{"formula": "cubic ordered MgS0.5Se0.5", "sg": "F-43m, no. 216", "xc": "r2SCAN meta-GGA", "ρ_calc [g cm⁻³]": 2.724, "average nearest-neighbor distance ⟨d_NN⟩ [Å]": 2.486, "lattice constant a [Å]": 11.59}
{"formula": "tetragonal Sr2BiNbO6", "sg": "P4/mmm, no. 123", "case": "lattice fixed to that of Sr2InNbO6", "xc": "DFT-LDA", "density of states N(E) averaged over approximately E_F ± 0.2 eV [states/eV per atom]": 0.216}
{"formula": "rhombohedral B5P3AsSb", "sg": "R3m, no. 160", "xc": "GGA-PBEsol", "remark": "doubtful: it relaxed to a cell whose proportions differ from the given one's by over 8%", "atomic volume [A^3/atom]": 13.2}
{"formula": "PdCd3", "sg": "Pm-3m", "xc": "DFT-LDA", "remark": "doubtful", "density of states N(E) averaged over approximately E_F ± 0.2 eV [states/eV per atom]": 0.298}
{"formula": "hexagonal Zr2N2S", "sg": "P63/mmc, no. 194", "case": "+3% axial strain along [1-100] at fixed cross-section", "xc": "r2SCAN meta-GGA", "m_e* [m0]": 0.44}
{"formula": "tetragonal Mg6N2PSb", "sg": "P4/mmm, no. 123", "xc": "HSE06@PBE", "theoretical band-gap energy [eV]": 1.89}
{"formula": "orthorhombic RbThCuS3", "sg": "Cmcm, no. 63", "xc": "r2SCAN+D4+SOC", "theoretical band-gap energy [eV]": 2.27}
{"formula": "monoclinic ordered Ta0.25Nb0.75P", "sg": "Cc, no. 9", "case": "Cc configuration, 38% heteroatomic pairs", "xc": "PET-OMAD-S+D3(BJ) (machine-learned potential)", "configurational energy (C2 ordering taken as zero) [meV atom⁻¹]": 0.273}
{"formula": "monoclinic HfO2 (hafnium dioxide)", "sg": "C2/m, no. 12", "case": "(100) biaxial strain, ε = +1.6%", "xc": "GGA-PBE", "remark": "doubtful", "direction-averaged hole mass m_h (harmonic mean) [m0]": 4.353}
{"formula": "FeCoB2", "sg": "P21/m", "case": "+1.5% uniaxial strain along [001]", "xc": "GGA-PBE", "net magnetization [μ_B/atom]": 0.27}
{"formula": "tetragonal IrPt2CuAl2", "sg": "P-4m2, no. 115", "xc": "GGA-PBE", "theoretical band-gap energy [eV]": 0.00}
{"formula": "LiCl", "sg": "P63/mmc", "xc": "GGA-PBE", "remark": "without LO-TO splitting", "ω_max(Γ) [cm⁻¹]": 435, "observed": "LiCl (Fm-3m): highest zone-centre phonon = 201 cm⁻¹ (film, far-infrared transmission)"}